Calculations on the (001) Ba₂PbO₃ surface in P2₁/c with r2SCAN yield a surface energy σ of 0.41 J/m^2.
Calculations on SrSb₂ in C2/m with r2SCAN+rVV10 yield a bulk elastic modulus of 38 GPa.
Calculations on Al₂₃B₅₀ in P1̄ with r2SCAN yield a theoretical E_g of 0.00 eV.
Calculations on the (001) orthorhombic Ba₂SiO₄ surface in Pnma with r2SCAN yield an ionization potential of 3.93 eV.
With HSE06, as a correction to r2SCAN, we obtain for the (110) cubic LaAlO₃ surface (remark: about 1.5 eV less on a face of like energy; the crystal distorts in a learned potential) a depth of the HSE06 conduction band minimum below the vacuum level of 2.54 eV and an ionisation energy calculated with HSE06 of 7.42 eV.
With r2SCAN+rVV10, we obtain for the (111) LiBC₄N₄ surface in P4̄3m (remark: may be polar) a surface energy σ of 0.46 J/m^2.
Calculations on Na2CaP2O7 in P-1 with an estimate of Ce³⁺'s light (r2SCAN+U ΔSCF and a learned potential's force constants) yield a Ce(III) luminescence Stokes shift (est.) of 0.16 eV and an est. emission FWHM per band (Ce³⁺ doublet, 300 K) of 161 meV.
With r2SCANh, we obtain for antiperovskite Mg₃SbN a volume of 16.3 A^3/atom.
Calculations on the (001) Sr₃Pt₂Cu surface in Pnma with r2SCAN yield a surface energy σ of 0.68 J/m^2.
With HSE06, we obtain for BaPt₂P₃ in P2₁/c a theoretical minimum vertical gap between the valence and conduction bands of 0.85 eV.
Calculations on TaRhTe₄ in Pmn2₁ with r2SCAN+D4 yield a formation energy of -0.47 eV per atom.
With r2SCAN, we obtain for Sr2YNbO6 in P21/c a bulk elastic modulus of 147 GPa.
With r2SCAN, we obtain for the (110) surface of MnFeAl4 in P4/mmm a surface energy σ of 1.47 J/m^2.
Calculations on Sr24Ti7SiO40 in I-4m2 with r2SCANh yield a magnetization M of 0.00 μB/atom.
With r2SCAN+rVV10, we obtain for Cu₂ZrBr₆ in C2/m a volume of 27.6 A^3/atom.
Calculations on Rb₂HgGeTe₄ in I4̄2m with the study of doping limits (r2SCAN+rVV10, against HSE06's band edges) yield an n-type doping limit below the conduction band minimum of -0.39 eV.
With HSE06, we obtain for VMo₂O₆ in P4₂/mnm a magnetization M of 0.00 μB/atom.
With HSE06, we obtain for Ag₂GeS₃ in Cmc2₁ a theoretical minimum vertical gap between the valence and conduction bands of 1.80 eV. In experiments on Ag2GeS3 (Cmc21), the smallest direct gap is 2.13 eV (powder, UV-vis diffuse reflectance).
Calculations on the (100) surface of Y2Zr3Si4 in P41212 with r2SCAN+rVV10 yield a surface energy σ of 1.97 J/m^2.
With HSE06, we obtain for Cu2GeO3 in Cc a theoretical E_g of 1.68 eV.
With r2SCAN, we obtain for the (011̄2) Ba₃Ru₂O₉ surface in R3̄c an E_vac − E_F of 4.76 eV.
With r2SCAN, we obtain for Th2HTe3 in Ibam a density of 8.17 g cm⁻³, an E_compound − E_competing phases of 180 meV/atom, a crystal binding energy relative to isolated atoms of 4.62 eV per atom and a D(E_F) of 0.22 per eV per atom.
Calculations on the (111) Ti₂TcOs surface in Fm3̄m with r2SCAN yield an E_vac − E_F of 3.83 eV.
Calculations on K3NaFe2O8 in P-3m1 with r2SCAN+U yield a shear modulus of 20 GPa and an E of 51 GPa.